At the HSE06 level, double perovskite Ba2YSbO6 [Fm-3m, No. 225] shows a computed smallest direct band-gap energy Eg,dir of 5.73 eV.
At the r2SCAN level, cubic Sc2O3 shows a shear modulus G of 87 GPa and an elastic modulus (E) of 225 GPa. When it is measured, the shear modulus is 90.52 GPa (sonic resonance) and the Young's modulus is 229 GPa (powder, sonic resonance).
According to r2SCAN, Fe9Co2 [C2/m, No. 12] has a shear modulus G of 86 GPa and an elastic modulus (E) of 225 GPa.
According to r²SCAN+rVV10, TiRh [P4/mmm, No. 123] has a computed electronic band gap of 0.00 eV. In the lab, TiRh (phase not stated) shows a band gap of 0 eV (a metal, no gap).
At the HSE06 level, GaPSe2S2 [P222, No. 16] shows a computed electronic band gap of 2.41 eV.
At the r2SCAN level, wurtzite-derived Mg2PN3 shows a crystallographic density Dx of 3.12 g/cm³, a decomposition energy ΔEd (compound minus competing phases) of -244 meV per atom and an atomisation energy per atom of 4.65 eV per atom.
At the the RPA on a reaction (on r²SCAN's orbitals) level, tetragonal PtS shows a RPA reaction energy for release of solid S of 0.87 eV per S atom.
At the the RPA on formation and cohesion (on r²SCAN's orbitals) level, LiLaAlGe2 [I-4m2, No. 119] shows an E_f (RPA) of -0.61 eV per atom.
At the r²SCAN+rVV10 level, Mg2P2Se6 [R-3, No. 148] shows an atomic volume of 23.9 Å^3/atom. As measured, Mg2P2Se6 (R-3) has a volume of 23.91 Å³/atom (diffraction).
At the r2SCAN level, the (10-10) surface of Mg3Rh3Bi [R-3m] shows a work function Φ of 4.00 eV.
At the r²SCAN+rVV10 level, CaMgS2 [R-3m, No. 166] shows an E_f of -2.06 eV per atom.
According to PBEsol+DMFT at 600 K with a fixed double counting, paramagnetic, Mn3SnGe2 [P6/mmm, No. 191] has a gap in the paramagnetic DMFT spectral function of 0.0 eV, a maximum instantaneous local moment along a single axis (DMFT) of 2.85 μB and a local magnetic moment at long times in dynamical mean-field theory of 2.32 μB.
According to AFQMC on cohesion (against r²SCAN), Ca2SeBr2 [P-3m1, No. 164] has a change in cohesive energy on going from DFT to auxiliary-field QMC of -0.05 eV per atom.
According to r2SCAN, Li4SrP3 [P4/mmm, No. 123] has a computed electronic band gap of 0.00 eV.
According to r2SCAN, Cu6NbO8 [I422, No. 97] has an E_f of -1.12 eV per atom.
At the r2SCAN level, orthorhombic MnNiGe shows a shear modulus G of 52 GPa and an elastic modulus (E) of 137 GPa.